| Crystal | Space group | Case | Functional | Remark | me* [m0] | measured |
|---|---|---|---|---|---|---|
| orthorhombic Pb2ScAsO6 | No. 44 | - | RPBE | doubtful | 0.53 | - |
| layered Li2MnO3 | C2/m | +0.8% uniaxial strain along [010] | DFT-LDA | doubtful | 3.48 | - |
| tetragonal SnHfMg2O6 | No. 87 | - | DFT (PBEsol) | - | 0.30 | - |
| tetragonal Al2GaPAs2 | No. 119 | - | r2SCAN meta-GGA | - | 0.34 | - |
| trigonal ZnCdMgO3 | No. 156 | -2% (11-20) biaxial strain | PBE+D3(BJ) | - | 0.22 | - |
| Zn4SSeTe2 | Cm | - | DFT (PBEsol) | - | 0.10 | - |
| thortveitite-type In2Ge2O7 | No. 12 | +1.6% strain along [100], no Poisson relaxation | DFT (PBE) | - | 0.22 | - |
| trigonal ZrSi5C6 | No. 156 | - | optB88-vdW | - | 0.30 | - |
| InGaS2 | P-6m2 | - | optB88-vdW | - | 0.14 | - |
| rhombohedral NbVLi2O6 | No. 148 | - | DFT (PBE) | - | 0.58 | - |
| tetragonal ScGaIn2N4 | No. 82 | +0.8% (100) biaxial strain | DFT (PBEsol) | - | 0.27 | - |
| tetragonal Mo2InAgO8 | No. 82 | pressure: 5 GPa | DFT (PBE) | - | 0.94 | - |
| SnGe3O8 | Immm | +2.4% uniaxial strain along [010], other dimensions held | PBE+D3 | - | 0.18 | - |
| MgSn2GeO4 | Cm | - | rev-vdW-DF2 | - | 2.44 | - |
| NaInClI | P4/mmm | - | revPBE | - | 0.28 | - |
| orthorhombic Li5PS4Cl2 | No. 38 | - | r2SCAN meta-GGA | - | 1.18 | - |
| tetragonal Ca2Cs3Cl7 | No. 139 | constrained to the Rb3Ca2Cl7 lattice | DFT (PBEsol) | doubtful: the result may have an error that comes from the set-up or the analysis | 0.53 | - |
| trigonal ordered Cd0.5Zn0.5Te | No. 156 | +1.6% strain along [1-100], no Poisson relaxation | GLLB-SC | - | 0.10 | - |
| tetragonal TlInTe2 | I4/mcm | +4.5% shear strain between [100] and [001] | DFT-LDA | - | 0.17 | - |
| monoclinic Y2O3 | No. 11 | +1.5% (010) biaxial strain | DFT-LDA | - | 0.97 | - |
| WSO6 | P4mm | - | DFT (PBEsol) | doubtful | 0.52 | - |
| hexagonal ZnS | - | uniaxially strained by -1.2% along [11-20] | DFT (PBE) | - | 0.18 | unstrained ZnS (P63mc): electron mass = 0.28 m_e (experimental value quoted from Madelung's 1992 compilation) |
| AgCs2SbBr6 double perovskite | - | - | LAK | - | 0.29 | - |
| NaIO2F2 | Cmcm | - | LAK | doubtful | 1.73 | - |
| Ga2Al2GeO8 | C2/m | +1% uniaxial strain along [010], other dimensions held | DFT (PBEsol) | - | 0.33 | - |
| trigonal YAlO3 | No. 156 | - | DFT (PBE) | - | 0.39 | - |
| tetragonal SnLi4O4 | No. 87 | - | DFT (PBE) | - | 0.54 | - |
| Mg2SnGeO4 | Cm | - | rev-vdW-DF2 | - | 0.51 | - |
| trigonal GeBi2Sb2Te7 | No. 156 | +1% (0001) biaxial strain | rev-vdW-DF2 | doubtful: the gap is so narrow that the bands may be inverted | 0.11 | - |
| tetragonal AgNaF2 | No. 123 | - | BLYP | - | 0.47 | - |
| trigonal TiSiO4 | No. 150 | - | MS2 | - | 2.44 | - |
| tetragonal ZrHfSr2O6 | No. 123 | - | DFT (PBEsol) | - | 0.48 | - |